Simulation summary

SevenNet-l3i5 (machine-learned potential) run on Al₆Cu₂AgCo (P3m1) finished: bulk modulus B_0 = 106 GPa
MACE-MPA-0 (machine-learned potential) run on LuTaO₄ (lutetium orthotantalate) (P2₁) finished: bulk modulus B_0 = 191 GPa
GGA-PBE run on Nb (Im-3m) finished: bulk modulus B_0 = 169 GPa; vs observed: bulk modulus 170 GPa
LDA run on ordered Ga₀.₅Al₀.₅P (P3m1), at the lattice parameters of GaAlAs₂ finished: bulk modulus B_0 = 52 GPa